compound; symmetry; method; α_L (directional mean, 300 K, PBEsol) [ppm/°C]; average α_L (PBEsol, 300–1000 K) [ppm/°C]; thermodynamic Gruneisen parameter γ_th from PBEsol at T = 300 K; α_V B_T (300 K, PBEsol) [MPa/K]; experiment
scheelite-type BaWO4; I41/a; PBEsol, quasi-harmonic to first order; 12.3; 13.1; 1.15; 2.26; linear thermal expansion coefficient 23 10⁻⁶/K (single crystal, along c, 298.15 to 573.15 K)